Computed values

Q: What does PBEsol give for AuSn2Sb2 (C222)?
A: The energy of formation is -0.01 eV per atom.

Q: What does MACE-MPA-0 (machine-learned potential) give for NaEuGa6 (P4/mmm)?
A: The elastic constant C44 is 26.22 GPa, the Poisson's ratio (Hill average) is 0.259, the longitudinal speed of sound in a polycrystal is 3.362 km/s, the transverse speed of sound in a polycrystal is 1.916 km/s and the elastic Debye temperature is 231.5 K.

Task: estimate the RPBE result for ordered Ta0.6Nb0.4C (R-3m) (+2% axial strain in the [11-20] direction).
Answer: computed band gap 0.00 eV

Task: estimate the PBE+D3(BJ) result for SrMg2Bi2 (P-3m1) (+2.4% axial strain in the [11-20] direction).
Answer: computed band gap 0.43 eV

Task: estimate the LDA result for HfSSe (P3m1).
Answer: computed band gap 0.40 eV

Task: estimate the PBEsol result for NiHgF3 (Pm-3m) (spin-unpolarized) (remark: doubtful).
Answer: density of states within about 0.4 eV of the Fermi level 0.753 states/eV per atom and energy relative to the ferromagnetic start 199.1 meV per Ni atom

Q: What does PET-OMat-S (machine-learned potential) give for Ni3Ru (R-3m)?
A: The bulk modulus is 218 GPa.

In experiments on unstrained CsCl (Pm-3m), the volume is 35.04 Å³/atom (diffraction).
Task: estimate the PBE result for alpha-CsCl (Pm-3m) ((110) in-plane biaxial strain of -0.75%).
Answer: volume 36.9 Å³ per atom

Q: What does PBEsol give for YGa2Al3N6 (P3m1) ((11-20) in-plane biaxial strain of +3%)?
A: The hole mass (harmonic mean over directions) is 0.493 m_e.

Q: What does PET-OMat-S (machine-learned potential) give for BaAg2O2 (I4_1/amd)?
A: The volume is 19.3 Å³ per atom.

Task: estimate the PBEsol result for RuCoNi2 (F-43m).
Answer: energy of formation 0.26 eV per atom

Task: estimate the GFN1-xTB (tight binding) result for GeSi2N4 (P2_1/m) ((001) in-plane biaxial strain of -1%).
Answer: computed band gap 3.77 eV

Q: What does LDA give for SnGe (I-4m2) (+1.6% biaxial strain in the (001) plane)?
A: The density of states within about 0.2 eV of the Fermi level is 0.131 states/eV per atom.

Task: estimate the PBEsol result for RuAl2 (I4/mmm) (+2% axial strain in the [100] direction) (remark: without LO-TO splitting).
Answer: top optical phonon 449 cm⁻¹

Task: estimate the PBE+D3(BJ) result for ordered BiSbSe1.5Te1.5 (Cm) (+2.25% shear, axes [001] and [010]).
Answer: mean distance to the nearest neighbour 2.897 Å, shortest distance from Bi to its first shell of neighbours 2.915 Å and longest distance from Bi to its first shell of neighbours 3.164 Å

Q: What does PBE give for ordered Sn0.125Ge0.125Si0.75 (R3m) (at 1 GPa) (remark: without LO-TO splitting)?
A: The top optical phonon is 470 cm⁻¹.